Calculated properties

Ca2N (R-3m), (11-20) facet, 9.0 Å film
functional: PBE
vacuum work function: 2.3 eV
measured: Ca2N (R-3m): work function 3.5 eV (photoemission)

hcp Ir (P63/mmc), (10-10) surface, 14.1 Å film
functional: vdW-DF-C09
vacuum work function: 5.3 eV
measured: Ir (Fm-3m): work function 5.46 eV